First-principles data

[SevenNet-0 (machine-learned potential)] rhombohedral Al4AgNiRu2 [#166]: bulk modulus = 156 GPa
[PET-OMat-S (machine-learned potential)] monoclinic MoCrNaS4 [#10]: bulk modulus = 35 GPa
[PBE+D3(BJ)] trigonal Zr3S5Se [#156]: bulk modulus = 39 GPa
[PET-OMat-S (machine-learned potential)] Mg4VN4 [P-43m]: bulk modulus = 126 GPa
[PET-OMat-S (machine-learned potential)] trigonal B6AsSb5 [#156]: bulk modulus = 101 GPa
[rev-vdW-DF2] monoclinic ordered GeSe0.75Te0.25 [#6]: bulk modulus = 27 GPa [expt.: GeSe0.75Te0.25 (alloy, P63mc): bulk modulus = 20 GPa (synchrotron powder XRD in a diamond anvil cell)]
[DFT (PBE)] tetragonal Al5CoNbTi [#123]: bulk modulus = 126 GPa
[DFT (PBEsol)] tetragonal SnHfPb2O6 [#123]: bulk modulus = 173 GPa
[DFT (PBEsol)] ZnSnO3 [R32]: bulk modulus = 171 GPa
[DFT (PBEsol)] In3P2Sb [P3m1]: bulk modulus = 55 GPa
[DFT-LDA] YIn2N3 [P-3m1]: bulk modulus = 186 GPa
[MACE-MPA-0 (machine-learned potential)] tetragonal Ru2TaTi [#123]: bulk modulus = 225 GPa
[PET-OMAD-S (machine-learned potential)] orthorhombic HYO2 [#31]: bulk modulus = 112 GPa
[PET-OMat-S+D3(BJ) (machine-learned potential)] trigonal SnHfS4 [#156]: bulk modulus = 37 GPa
[LAK] zinc-blende CdS [F-43m]: bulk modulus = 58 GPa [expt.: CdS (P63mc): bulk modulus = 59 GPa]
[DFT (PBEsol)] cubic Pt2Th [#227]: bulk modulus = 194 GPa
[SevenNet-l3i5 (machine-learned potential)] rhombohedral GaScO3 [#155]: bulk modulus = 181 GPa
[DFT (PBEsol)] cubic SrZrO3 [Pm-3m]: bulk modulus = 165 GPa [expt.: SrZrO3 (Pnma): bulk modulus = 157 GPa (powder, quoted from McKnight et al. and Knight and Bull)]
[DFT (PBE)] trigonal HgSiNAs [#156], using the HgSiNP cell parameters: bulk modulus = 113 GPa
[SevenNet-0 (machine-learned potential)] trigonal HfSi3C4 [#156] (remark: doubtful: the cell is unstable against strain in DFT): bulk modulus = 206 GPa
[PET-OMat-S (machine-learned potential)] cubic LaO [#225], using the SmO cell parameters: bulk modulus = 184 GPa
[DFT (PBE)] cubic InCuLi2 [#225]: bulk modulus = 44 GPa
[PET-OMat-S (machine-learned potential)] trigonal Sn5Ge3Si4 [#156]: bulk modulus = 50 GPa
[PET-OMat-S (machine-learned potential)] trigonal VNbTa2Si2 [#156]: bulk modulus = 159 GPa
[DFT (PBEsol)] rock-salt InSe [Fm-3m]: bulk modulus = 60 GPa [expt.: bulk modulus = 51.2 GPa (rock-salt, high-pressure phase, extrapolated to zero pressure, powder XRD)]
[MACE-MPA-0 (machine-learned potential)] orthorhombic Pd3PtGe2Si2 [#38]: bulk modulus = 135 GPa
[DFT (PBEsol)] Sc3GaAs4 [P3m1]: bulk modulus = 61 GPa
[DFT (PBE)] B2 AlCo: bulk modulus = 179 GPa [expt.: bulk modulus = 162 GPa]
[PET-MAD-S 1.6 (machine-learned potential)] hexagonal AgK5Te3 [#189]: bulk modulus = 11 GPa
[PET-OMAD-S+D3(BJ) (machine-learned potential)] zinc-blende GaP: bulk modulus = 84 GPa [expt.: bulk modulus = 88.7 GPa]
[DFT (r2SCAN)] 4H-Ag: bulk modulus = 104 GPa [expt.: Ag (Fm-3m): bulk modulus = 100.7 GPa (298 K, isothermal)]
[PET-OMAD-S (machine-learned potential)] trigonal Ti2HfN3 [#164]: bulk modulus = 254 GPa